DFT-r2SCAN run on MgS2O6 [R3, rhombohedral] finished: theoretical smallest direct gap = 6.321 eV
PBE0 run on Ca2BN2Cl [R-3m, rhombohedral] finished: theoretical smallest direct gap = 5.250 eV [experiment: Ca2BN2Cl (Pnma): band gap = 3.99 eV (powder, diffuse reflectance)]
r2SCANh run on Cd2RbCsAs2 [P-3m1, trigonal], constrained to the CsKCd2As2 lattice finished: theoretical smallest direct gap = 0.696 eV
HSE12 run on NaLiTa2S4 [P-3m1] finished: theoretical smallest direct gap = 2.253 eV
DFT-HSE06 run on ZrBa6Te3Se5 [Fmm2, orthorhombic] finished: theoretical smallest direct gap = 2.315 eV, hole mass (harmonic mean over directions) = 0.581 m_e
LC-ωPBE run on Ti2PbCaO6 [Pmm2, orthorhombic] finished: theoretical smallest direct gap = 9.473 eV
DSH run on HgCa2O3 [R-3m, rhombohedral] finished: theoretical smallest direct gap = 5.054 eV
evGW@r2SCAN run on PtSn2S4Se2 [C2/m, monoclinic], biaxial ε∥ = -0.5%, (100) plane finished: theoretical smallest direct gap = 2.232 eV